Simulation summary

formula; symmetry; case; theory; result; measured
Mo2S3Se; P-3m1; +1% biaxial strain in the (0001) plane; GLLB-SC; average electron effective mass 0.76 m_0; -
GeSn3S5Se3; Pm, #6; -; PBE+D3(BJ); V/N 22.7 Å3/atom; -
Li2TiWO6; P4/m; -; HSE06; theoretical smallest valence-to-conduction band gap at the same k-point 3.246 eV; -
GeSi3C3Sn; Pmm2, #25; -3% uniaxial strain along [100]; PBE; "lattice parameter along the a axis 3.044 Å; b 7.417 Å; cell length c 4.824 Å; density 4.751 g/cm3; ⟨dNN⟩ 2.017 Å; shortest Si–X distance (X in the first shell) 1.874 Å"; -
Na2LiClBr2; P3m1, #156; -; PET-MAD-S 1.6 (machine-learned potential); lowest ω_opt(Γ) (< 0 if imaginary) 63.16 cm-1; -
V4Zn5; I4/mmm; +0.8% biaxial strain in the (001) plane; PBEsol; "electronic density of states near the Fermi level (within about 0.2 eV) 0.670 states/eV per atom; E_strained − E_unstrained 0.278 meV atom⁻¹; mean in-plane stress σ∥ (positive = tensile) 0.932 GPa"; -
Mn2OF5; Pc, #7; -; PBE+U; "lattice parameter along the a axis 5.283 Å; b 5.094 Å; cell length c 7.558 Å; lattice parameter β (conventional cell) 93.40 °"; -
monoclinic CoGe; -; -2.4% biaxial strain in the (001) plane, other dimensions held; PBE; theoretical bandgap 0.00 eV; unstrained CoGe (P213): band gap 0 eV (metallic, no gap)